Simulation summary

Crystal	Symmetry	Case	Method	Remark	Volume [Å^3/atom]	experiment
LaBr$_2$I	Cmcm	-	HISS	doubtful: it relaxed to a cell whose proportions differ from the given one's by over 8%	36.3	-
Ga$_2$STe$_2$	Cc	-	PET-OMat-S (machine-learned potential)	-	30.3	-
CdZn$_2$SSe$_2$	Cm	uniaxially strained by +1% along [100]	DFT (r2SCAN)	-	23.5	-
α-WP$_2$	-	uniaxially strained by -1.5% along [100]	PET-MAD-S 1.6 (machine-learned potential)	-	14.6	unstrained WP2 (C2/m): volume = 14.60 Å³/atom (diffraction)
CsRbNa2ZrTiO6	Amm2	-	DFT-PBEsol	-	16.2	-
K$_3$InCl$_6$	R$\bar{3}$	-	PET-OMAD-S (machine-learned potential)	-	30.4	K3InCl6 (P21/c): volume = 27.65 Å³/atom (295 K, diffraction)
MnPt$_2$	Immm	-	HSE12s	not the ground state	15.5	-
CsRbV2N4	F-43m	+1% uniaxial strain along [110]	DFT-PBEsol	-	17.6	-
Sc$_2$AsSe	P4/mmm	-	DFT (LDA)	-	19.1	-
Pb$_3$Ge$_2$Si	P3m1	-	PET-OMat-S (machine-learned potential)	-	32.6	-
Sc$_3$C$_2$	P$\bar{3}$m1	-	DFT-PBEsol	-	16.1	-
GaAlB$_2$P$_4$	Pm	-	DFT (r2SCAN)	-	15.9	-
CaPtN	P4$_2$/mmc	-	r2SCAN+rVV10	-	16.6	-
BaLaCa2Pt	P4/mmm	-	DFT (r2SCAN)	-	39.0	-
beta-Zn$_2$P$_2$O$_7$	C2/m	-	SevenNet-l3i5 (machine-learned potential)	-	11.2	Zn2P2O7 (C2/c): volume = 10.96 Å³/atom (diffraction)
NbPt$_2$Ge$_3$	Pm	-	DFT-PBEsol	-	16.6	-
LiYAuAl	F$\bar{4}$3m	-	vdW-DF	-	19.3	-
PoCl	C2/m	+1.5% isotropic strain within the (001) plane	HSE06+D3(BJ)	-	29.8	-
PtAu2Cu9	P-3m1	-	DFT-PBEsol	-	12.6	-
In5GaAs2P2Sb2	C2	-	DFT-PBEsol	-	28.2	-
Au$_4$PdIn	C2/m	-	PET-OMat-S (machine-learned potential)	-	18.1	-
BaPdSe	Cmcm	-	DFT-PBEsol	-	24.6	-
3R-WS2	R3m	at 2 GPa	PET-OMat-S+D3(BJ) (machine-learned potential)	-	17.0	WS2 (R3m) at ambient pressure: volume = 17.74 Å³/atom (diffraction)
BaCu$_2$Al	R$\bar{3}$m	-	hybrid DFT (HSE06)	-	23.6	-
BeHg3Te4	I-42m	-	r2SCANh	-	31.4	-
GaAl$_4$N$_5$	Imm2	-	r2SCAN+D3(BJ)-ATM	-	10.5	-
Sr$_2$AgAs	R$\bar{3}$m	-	PET-OMat-S (machine-learned potential)	-	34.7	-
In2AlGaSe6	P1	-	DFT (r2SCAN)	-	27.7	-
alpha-PbO2-type TiO$_2$	-	uniaxially strained by +1.2% along [010]	PBEsol+U	-	10.5	unstrained TiO2 (P42/mnm): volume = 10.39 Å³/atom (diffraction)
Ir$_8$CoRu	P4/m	-	AM05	-	13.5	-
IrIn$_2$	C2/m	+4.5% isotropic strain within the (001) plane	HISS	-	20.5	-
Sr$_2$Au$_2$ZnSi$_5$	Amm2	uniaxially strained by +1% along [100]	DFT-PBEsol	-	19.3	-